wurtzite InN was studied in PBE0, where its calculated smallest direct gap equals 1.454 eV. Experiment gives InN (P63mc) a band gap of 0.69 eV.

Within PBE0, GaB$_3$N$_2$P$_2$ in Imm2, no. 44 (ε$_{biax}$ = +0.8% in the (010) plane) is found to have a calculated smallest direct gap of 3.198 eV.

Within PBEsol, ordered Zr$_{0.5}$Hf$_{0.5}$O$_2$ in P$\bar{4}$m2, no. 115 is found to have a calculated smallest direct gap of 4.322 eV.

RuFeTe2Se2 in P2/m (+1.5% biaxial strain in the (100) plane, other dimensions held) was studied in HSE06 (remark: doubtful), where its calculated smallest direct gap equals 0.973 eV.

Within PBEsol, Ti2Pt2SiGe in P-4m2 (-3.6% uniaxial strain along [100]) is found to have a calculated smallest direct gap of 0.659 eV.

Li$_5$F$_3$Cl$_2$ in R$\bar{3}$m, no. 166 was studied in rev-vdW-DF2, where its calculated smallest direct gap equals 4.612 eV.

ordered Sc$_{0.75}$Ga$_{0.25}$N in C2/m, no. 12 was studied in HSE06, where its calculated smallest direct gap equals 1.589 eV.

Within HSE06, NaLiI$_2$O$_6$ in Pc, no. 7 is found to have a calculated smallest direct gap of 3.448 eV.

Within PBE0@PBE, NaLiBi$_2$F$_{12}$ in R$\bar{3}$m, no. 166 is found to have a calculated smallest direct gap of 5.449 eV.

Ba$_2$ZrTiO$_6$ in P4/mmm, no. 123 was studied in HSE03, where its calculated smallest direct gap equals 3.440 eV.

Within PBEsol, YSc$_2$Al$_3$N$_6$ in C2/m, no. 12 (ε$_{biax}$ = -1% in the (001) plane) is found to have a calculated smallest direct gap of 1.682 eV.

Within HSE06@PBE, ordered Si$_{0.5}$Ge$_{0.5}$ in I$\bar{4}$m2, no. 119 (+3% strain along [110], no Poisson relaxation) is found to have a calculated smallest direct gap of 1.004 eV.

Within HSE06, HfSn$_3$O$_8$ in Pmmm, no. 47 is found to have a calculated smallest direct gap of 2.443 eV.

Within PBEsol, ordered SnS$_{1.25}$Se$_{0.75}$ in R3m, no. 160 (uniaxial [1$\bar{1}$00] strain of -0.75%) is found to have a calculated smallest direct gap of 0.483 eV. Experimentally, unstrained SnS1.25Se0.75 (alloy, P-3m1) has an optical gap of 1.71 eV (300 K, piezoreflectance).

Within PBEsol, a freestanding sheet of ordered PbS$_{0.5}$Se$_{0.5}$ is found to have a calculated smallest direct gap of 1.250 eV.

Within GW (G0W0 from PBEsol), MgZnO2 in Pmc21 is found to have a calculated smallest direct gap of 3.935 eV. Experimentally, MgZnO2 (alloy, P63mc) has a band gap of 4.5 eV (film).